Computed values

Calculations on tetragonal Nb2Te [P4/nmm] with r2SCAN+rVV10 yield an interband contribution to ε_2 at 0.5 eV of 50, an interband contribution to ε_2 at 0.75 eV of 44, an interband contribution to ε_2 at 1 eV of 37, an interband contribution to ε_2 at 1.25 eV of 30, an interband contribution to ε_2 at 1.5 eV of 26 and an interband contribution to ε_2 at 2 eV of 24. Calculations on tetragonal Fe2IrPt [P4/mmm] with r2SCAN yield a volume-normalised absorption cross-section of a small spherical particle in water over 400–700 nm of 7.8 μm²/μm³ and a volume-normalised absorption cross-section of a small spherical particle in water over 700–1350 nm of 2.7 μm²/μm³. Calculations on Sn3TeSe3 [P21/m] with HSE06 yield a computed VBM–CBM gap of 0.00 eV. With r2SCAN, we obtain for monoclinic Na3Tl(PO4)2 [C2/m] a mean atoms-in-molecules (AIM) charge on Na of 0.89 e, a mean atoms-in-molecules (AIM) charge on Tl of 1.78 e, a mean atoms-in-molecules (AIM) charge on P of 3.85 e and a mean atoms-in-molecules (AIM) charge on O of -1.52 e. Calculations on trigonal CsCu3S2 [P-3m1] with r2SCAN+rVV10 yield a ∂E_g/∂p of -88.9 meV/GPa, a computed bandgap volume deformation potential α_V of 1.78 eV, a computed hydrostatic deformation potential of the lowest direct gap (dE/d ln V) of -0.14 eV and a bulk modulus of 20.0 GPa. Calculations on monoclinic SmYBr3 [C2/m] with r2SCAN+rVV10 shifted to the HSE06 gap yield a RI (589 nm, ⊥ bc plane) of 2.02, a RI at 589 nm (along c) of 2.47 and an index of refraction along b at a wavelength of 589 nm of 2.73. With r2SCAN, we obtain for rhombohedral FrPuF6 [R-3] a magnitude of m_s(Pu) with SOC of 2.49 μ_B and a total spin magnetic moment with spin-orbit coupling of 2.84 μB per formula unit. With r2SCAN+rVV10 shifted to the HSE06 gap, we obtain for monoclinic Li2Pb3NpSe6 [C2/m] a zero-frequency electronic refractive index of 3.01, an optical permittivity ε_opt of 9.08, a refractive index n (λ = 589 nm) of 3.41, a long-wavelength birefringence of 0.173, a birefringence value (Δn) at λ = 589 nm of 0.248 and a lowest photon energy with direct absorption coefficient α_dir ≥ 1 μm⁻¹ of 1.73 eV. With r2SCAN, we obtain for monoclinic GaAl(PO4)2 [C2] a shear modulus of 27.4 GPa, an E of 51.6 GPa, a Poisson's ratio σ of -0.06, a calculated density of 2.78 g/cm3, a bulk modulus of 15.3 GPa and a universal anisotropy of 1.2. When Al0.5Ga0.5PO4 (alloy, C2221) is measured, the bulk modulus is 19 GPa (synchrotron X-ray diffraction in a diamond anvil cell). Calculations on monoclinic K5AtO6 [C2/m] with r2SCAN yield an average electron effective mass of 0.80 mₑ. Calculations on monoclinic Ca2NiTa2O8 [C2/c] with r2SCAN+U yield a convex hull distance ΔE_hull of 123 meV atom⁻¹, a calculated density of 6.66 g/cm3 and a SOC-corrected formation energy of -2.959 eV atom⁻¹. Calculations on tetragonal Pd5Cu2In [I4/mmm] with r2SCAN yield a Pd-4d N(E_F) per eV per Pd atom of 0.57, a Cu-3d N(E_F) per eV per Cu atom of 0.18, an In-5s N(E_F) per eV per In atom of 0.10 and an In-5p N(E_F) per eV per In atom of 0.28. Calculations on Tl4MgBr6 [P4/mnc] with r2SCAN+rVV10 yield a closest Mg–Br contact distance of 2.62 Å and a closest Tl–Br contact distance of 3.23 Å. Calculations on cubic Pb2Y2O7 [Fd-3m] with r2SCAN shifted to the HSE06 gap yield a direct absorption coefficient at 589 nm of 0.00 per μm and a photovoltaic efficiency limit of a 0.5 μm film from direct optical transitions of 2.7 %. Calculations on orthorhombic SbOF (antimony(III) oxyfluoride) [Pnma] with r2SCAN+rVV10 shifted to the HSE06 gap yield a lowest photon energy with direct absorption coefficient α_dir ≥ 1 μm⁻¹ of 4.32 eV, a computed optical absorption onset relative to E_g of 0.26 eV, a lowest photon energy with direct absorption coefficient α_dir ≥ 10 μm⁻¹ of 5.27 eV, a direct absorption coefficient at 589 nm of 0.00 per μm and a photovoltaic efficiency limit of a 0.5 μm film from direct optical transitions of 0.0 %. Calculations on PbHg2O2(SO4) [P-1] with r2SCAN yield a number of electrons in occupied 6s states per Pb atom of 1.9, a centre of gravity of the occupied Pb 6s states with respect to the top of the valence band of -5.01 eV, a number of electrons in occupied 6p states per Pb atom of 0.8, a centre of gravity of the occupied Pb 6p states with respect to the top of the valence band of -3.59 eV, a number of electrons in occupied 5d states per Hg atom of 9.7 and a centre of gravity of the occupied Hg 5d states with respect to the top of the valence band of -5.39 eV. Calculations on Na2ScPaS4 [P2/m] with r2SCAN yield a mean atoms-in-molecules (AIM) charge on Na of 0.86 e, a mean atoms-in-molecules (AIM) charge on Sc of 1.79 e, a mean atoms-in-molecules (AIM) charge on Pa of 2.04 e and a mean atoms-in-molecules (AIM) charge on S of -1.39 e. Calculations on tetragonal Ni5Zn4Ga [P4/mmm] with r2SCAN yield a reflectance at 450 nm of 40 %, a reflectance at 550 nm of 55 %, a reflectance at 633 nm of 62 % and a reflectance at 650 nm of 63 %. With r2SCAN+rVV10, we obtain for monoclinic RbCrP2SeS6 [C2] a number of electrons in occupied 4p states per Rb atom of 6.0, a centre of gravity of the occupied Rb 4p states with respect to the top of the valence band of -10.16 eV, a number of electrons in occupied 3d states per Cr atom of 4.7, a centre of gravity of the occupied Cr 3d states with respect to the top of the valence band of -1.79 eV, a number of electrons in occupied 3p states per P atom of 2.8 and a number of electrons in occupied 4p states per Se atom of 4.3. With r2SCAN, we obtain for orthorhombic VMo2Ir3 [Pmmm] a shear modulus of 167 GPa, an E of 427 GPa, a Poisson's ratio σ of 0.28, a calculated density of 15.7 g/cm3, a bulk modulus of 321 GPa and a universal anisotropy of 0.81. With r2SCAN+rVV10, we obtain for monoclinic K2LiTe2 [C2/m] a computed direct gap E_g,dir with spin-orbit coupling included of 1.54 eV. Calculations on C10H14BrN3O2 [Cc] with HSE06 yield a computed VBM–CBM gap of 3.56 eV. With r2SCAN, we obtain for hexagonal Sr2Au3Sn6 [P-62m] an interband contribution to ε_2 at 3 eV of 18 and an interband contribution to ε_2 at 5 eV of 3.7. Calculations on monoclinic Li3YBi2Se6 [C2/m] with r2SCAN yield an electron DOS effective mass of 0.92 mₑ, a N_c at 300 K of 2.2e+19 cm⁻³, an energy difference between the first and second conduction bands of 0.50 eV, a hole mass of 0.41 mₑ, a m_h* (DOS) of 0.58 mₑ and a hole effective density of states (Nv) at 300 K of 1.1e+19 cm⁻³. With r2SCAN, we obtain for trigonal Fe7Al2 [P-3m1] a d(log moment)/d(log volume) of 0.68 and a bulk modulus of 156 GPa. Calculations on tetragonal Y2AuZn [P4/mmm] with r2SCAN yield an interband contribution to ε_2 at 3 eV of 10 and an interband contribution to ε_2 at 5 eV of 4.9. Calculations on tetragonal Dy2CdGe2 [P4/mbm] with r2SCAN yield an atomic volume of 22.1 Å³/atom. Calculations on tetragonal BaAgZr2F11 [I4_1/a] with HSE06 yield a computed VBM–CBM gap of 5.69 eV. Calculations on triclinic C8H8N2O4 [P-1] with r2SCAN + spin-orbit coupling yield a r2SCAN gap with SOC of 2.29 eV. Calculations on orthorhombic C3H10CdCl3N [Pnma] with r2SCAN+rVV10 shifted to the HSE06 gap yield a zero-frequency electronic refractive index of 1.67, an optical permittivity ε_opt of 2.79, a refractive index n (λ = 589 nm) of 1.69, a long-wavelength birefringence of 0.018, a birefringence value (Δn) at λ = 589 nm of 0.020 and an Abbe number of 46. With r2SCAN, we obtain for Ba3Ga8Sn3 [C2/m] a D(E_F) of 0.33 per eV per atom. With r2SCAN, we obtain for rhombohedral PdZrF6 [R-3] a main component V_zz of the EFG tensor at Zr of -1.25 ×10²¹ V/m², an EFG asymmetry parameter η at the Zr site of 0.05, a magnitude of the Zr quadrupole coupling constant of 5.31 MHz, a maximum zirconium nuclear quadrupole resonance (NQR) frequency of 1.59 MHz, a main component V_zz of the EFG tensor at F of 8.13 ×10²¹ V/m² and an EFG asymmetry parameter η at the F site of 0.17.